Ta2NbCN2 (Amm2) by PBEsol => longitudinal speed of sound in a polycrystal 6.739 km/s, transverse speed of sound in a polycrystal 3.827 km/s, elastic Debye temperature 562.0 K
RuPtAgGa (F-43m) by PET-OMAD-S (machine-learned potential) => longitudinal speed of sound in a polycrystal 4.402 km/s, transverse speed of sound in a polycrystal 1.872 km/s, elastic Debye temperature 257.6 K
BaPbMo₂O₈ (I4̄) by PBEsol => longitudinal speed of sound in a polycrystal 4.097 km/s, transverse speed of sound in a polycrystal 1.962 km/s, elastic Debye temperature 263.4 K
TiSi₃C₄ (P4̄m2), -1% biaxial strain parallel to (001) by PBEsol => longitudinal speed of sound in a polycrystal 9.815 km/s, transverse speed of sound in a polycrystal 5.055 km/s, elastic Debye temperature 761.7 K
fcc rhodium metal, pressurized to 15 GPa by PET-OMAD-S (machine-learned potential) => longitudinal speed of sound in a polycrystal 7.115 km/s, transverse speed of sound in a polycrystal 4.033 km/s, elastic Debye temperature 569.9 K; vs experimental value: Rh (Fm-3m) at ambient pressure: transverse speed of sound 3465 m/s (polycrystal, 293 K), Debye temperature 512 K (compiled low-temperature limit); Rh (fcc, Fm-3m) at ambient pressure: longitudinal speed of sound 6194 m/s
Mg4Rh3Au (Im-3m) by PBEsol => longitudinal speed of sound in a polycrystal 4.904 km/s, transverse speed of sound in a polycrystal 2.640 km/s, elastic Debye temperature 354.9 K
zinc-blende ZnSe by PBEsol => longitudinal speed of sound in a polycrystal 4.418 km/s, transverse speed of sound in a polycrystal 2.332 km/s, elastic Debye temperature 275.4 K; vs experimental value: longitudinal speed of sound 4.27 km/s (298 K), transverse speed of sound 2.46 km/s, Debye temperature 271 K (calorimetric, extrapolated to 0 K)
TaWTiRu (F4̄3m), in the unit cell of TaWMoRu by MACE-MPA-0 (machine-learned potential) => longitudinal speed of sound in a polycrystal 5.251 km/s, transverse speed of sound in a polycrystal 2.398 km/s, elastic Debye temperature 320.0 K
Ga₃BAs₄ (P4̄3m) by PET-OMAD-S (machine-learned potential) => longitudinal speed of sound in a polycrystal 4.948 km/s, transverse speed of sound in a polycrystal 2.811 km/s, elastic Debye temperature 342.0 K